{"compound": "WSeTe", "system": "two-dimensional crystal", "method": "CHGNet 0.3.0 (machine-learned potential)", "remark": "without LO-TO splitting", "highest-frequency Γ mode without LO–TO splitting [cm-1]": 236}
{"compound": "tetragonal platinous sulfide", "system": "+3.6% [110]/[001] shear strain", "method": "PET-OMAD-S (machine-learned potential)", "remark": "without LO-TO splitting", "highest-frequency Γ mode without LO–TO splitting [cm-1]": 459}
{"compound": "zincblende zinc monoxide", "system": "-1.5% biaxial strain parallel to (110)", "method": "PBEsol", "remark": "without LO-TO splitting", "highest-frequency Γ mode without LO–TO splitting [cm-1]": 401, "lab value": "ZnO (P63mc): highest zone-centre phonon 552 cm⁻¹ (the silent B1 mode, at 10 K, by inelastic neutron scattering, on a single crystal)"}
{"compound": "WMoS2Se2", "space_group": "P-6m2", "method": "GFN1-xTB (tight binding)", "remark": "without LO-TO splitting", "highest-frequency Γ mode without LO–TO splitting [cm-1]": 436}
{"compound": "GaB2N2Sb", "space_group": "P3m1", "method": "PET-OMat-S (machine-learned potential)", "remark": "without LO-TO splitting", "highest-frequency Γ mode without LO–TO splitting [cm-1]": 936}
{"compound": "Pt4Mn3Al", "space_group": "Im-3m", "method": "PBEsol", "remark": "not the ground state; without LO-TO splitting", "highest-frequency Γ mode without LO–TO splitting [cm-1]": 255}
{"compound": "Bi2Te3", "system": "sheet", "method": "PBE", "remark": "without LO-TO splitting", "highest-frequency Γ mode without LO–TO splitting [cm-1]": 142}
{"compound": "InYO3", "space_group": "P3m1", "method": "PBEsol", "remark": "without LO-TO splitting", "highest-frequency Γ mode without LO–TO splitting [cm-1]": 501, "lab value": "InYO3 (P63cm): highest zone-centre phonon 611 cm⁻¹ (powder, 295 K, Raman)"}
{"compound": "wurtzite SiGe", "space_group": "P6_3mc", "system": "uniaxially strained by -1.5% along [1-100]", "method": "GFN1-xTB (tight binding)", "remark": "without LO-TO splitting", "highest-frequency Γ mode without LO–TO splitting [cm-1]": 341, "lab value": "Si0.5Ge0.5 (diamond-type random alloy, Fd-3m): highest zone-centre phonon 490 cm⁻¹ (film, 300 K, Raman scattering)"}
{"compound": "tetragonal tungsten silicide", "space_group": "I4/mmm", "system": "-2.4% biaxial strain parallel to (001)", "method": "PW91", "remark": "without LO-TO splitting", "highest-frequency Γ mode without LO–TO splitting [cm-1]": 428, "lab value": "WSi2 (I4/mmm): highest zone-centre phonon 450 cm⁻¹ (film, Raman scattering)"}
{"compound": "InAlN2", "space_group": "Pmc2_1", "method": "r2SCAN", "remark": "without LO-TO splitting", "highest-frequency Γ mode without LO–TO splitting [cm-1]": 728}
{"compound": "TaS2 (tantalum disulphide)", "system": "two-dimensional crystal, biaxially strained in plane by +2.4%", "method": "PBE", "remark": "without LO-TO splitting", "highest-frequency Γ mode without LO–TO splitting [cm-1]": 382}
{"compound": "α-SnO", "space_group": "P4/nmm", "method": "LDA", "remark": "without LO-TO splitting", "highest-frequency Γ mode without LO–TO splitting [cm-1]": 469}
{"compound": "WHfTe4", "system": "two-dimensional crystal, biaxially strained in plane by +1%", "method": "MACE-MPA-0 (machine-learned potential)", "remark": "without LO-TO splitting", "highest-frequency Γ mode without LO–TO splitting [cm-1]": 200}
{"compound": "CaZn3O4", "space_group": "P3m1", "method": "PBEsol", "remark": "without LO-TO splitting", "highest-frequency Γ mode without LO–TO splitting [cm-1]": 589}
{"compound": "α-tungstia", "space_group": "P4/nmm", "method": "PET-OMAD-S (machine-learned potential)", "remark": "without LO-TO splitting", "highest-frequency Γ mode without LO–TO splitting [cm-1]": 1023}